First-principles data

Within PET-MAD-S 1.6 (machine-learned potential), GaAlNAs (P3m1) (-2% biaxial strain parallel to (0001)) is found to have a V/N of 16 Å³/atom. Within PBE+D3(BJ), In2SbBi (P4mm) is found to have a V/N of 29 Å³/atom. Within DFT (LDA), zirconium telluride (ZrTe<sub>2</sub>) (P-3m1) (+2% biaxial strain parallel to (0001)) is found to have an electronic density of states near the Fermi level (within about 0.2 eV) of 0.304 states/eV per atom, a Fermi velocity averaged over the Fermi surface of 4.787 10⁵ m/s, a ΔE vs. the undeformed cell of 6.359 meV atom⁻¹ and a mean in-plane stress σ<sub>∥</sub> (positive = tensile) of 1.821 GPa. Within WC, indium sodium selenide (InNa<sub>3</sub>Se<sub>2</sub>) (Pmmm) (P = 0.5 GPa) (remark: doubtful: the k-mesh, or the interpolation on it, may be too coarse) is found to have a V/N of 30 Å³/atom. hafnium zirconium titanium oxide (HfZrTi<sub>2</sub>O<sub>8</sub>) (P2) was studied in DFT-PBEsol, where its computed energy band gap equals 2.8 eV. Within HSEsol, greenockite (CdS) is found to have a computed direct gap E<sub>g</sub>,dir of 2.061 eV. Measurements on it find a band gap of 2.5 eV (wurtzite). cadmium manganese telluride (CdMnTe<sub>2</sub>) (P-3m1) was studied in hybrid DFT (HSE06), where its net magnetization equals 1.2 μB per atom. Within DFT-PBEsol, a 2D form of lithium scandium gallium sulfide (Li<sub>3</sub>ScGa<sub>2</sub>S<sub>6</sub>) is found to have an ionization potential of 6.9 eV. Within DFT-PBEsol, Na<sub>4</sub>SSe (P4/mmm) (-1% biaxial strain parallel to (001)) is found to have a minimum optical phonon frequency ω<sub>min</sub> at the Γ point (imaginary modes negative) of 115.6 cm⁻¹. the Zn-Ag-Al compound Zn<sub>2</sub>AgAl (F-43m) was studied in DFT-PBE, where its electronic density of states near the Fermi level (within about 0.2 eV) equals 0.384 states/eV per atom, its Fermi velocity averaged over the Fermi surface equals 12.40 10⁵ m/s, its orientationally averaged unscreened plasma frequency equals 9.740 eV and its product of resistivity and electron mean free path, averaged over directions equals 6.535 10⁻¹⁶ Ω m². Within DFT-PBEsol, 2H-AgNiO2 (P63/mmc) is found to have a net magnetization of 0.2 μB per atom. Within DFT (r2SCAN), magnesium zinc oxide (MgZn<sub>4</sub>O<sub>5</sub>) (C2/m) (uniaxial strain ε = +2.25% along [001]) is found to have a ΔE vs. the undeformed cell of 4.049 meV atom⁻¹ and a tension-positive uniaxial stress of 6.054 GPa. ζ′-Au<sub>5</sub>Sn was studied in DFT-PBEsol, where its V/N equals 18 Å³/atom. Experiment gives it a volume of 17.88 Å³/atom (diffraction). lead chloride (PbCl<sub>2</sub>) (P6<sub>3</sub>mc) was studied in rev-vdW-DF2, where its V/N equals 30 Å³/atom. Experimentally, PbCl2 (Pnma) has a volume of 25.91 Å³/atom (diffraction). SnCd3Zn4O8 (Cm) was studied in DFT (r2SCAN), where its direction-averaged hole mass m<sub>h</sub> (harmonic mean) equals 1.039 m0. Zn5S3Te2 (I-4m2) was studied in PBEsol+D3(BJ), where its shear modulus (VRH average) equals 24.62 GPa, its Young's modulus E in the Hill approximation equals 65.74 GPa, its single-crystal elastic constant C11 equals 113.1 GPa, its single-crystal elastic constant C12 equals 36.39 GPa and its single-crystal elastic constant C13 equals 55.15 GPa.